Calculated properties

r2SCAN run on Ti7TaN8 (Fm-3m) finished: average volume per atom = 10 Å³ per atom
r²SCAN+rVV10 run on SnI3 (R-3c) finished: average volume per atom = 40 Å³ per atom
r2SCAN run on V3GaCoSe8 (R3m, rhombohedral) finished: average volume per atom = 21 Å³ per atom
r²SCAN+rVV10 run on Cu6HfTaTe7I (R3m) finished: average volume per atom = 26 Å³ per atom
r2SCAN run on Nd4Cd15S21 (P31m) finished: average volume per atom = 26 Å³ per atom
r2SCAN run on V3Ta2Ge (R-3m, rhombohedral) finished: average volume per atom = 15 Å³ per atom
r2SCAN run on Ga3Cd7Sb3S7 (Pmm2, orthorhombic) finished: average volume per atom = 26 Å³ per atom
r²SCAN+rVV10 run on SnCs2I6 double perovskite finished: average volume per atom = 44 Å³ per atom [observed: volume 43.67 Å³/atom (293 K, diffraction)]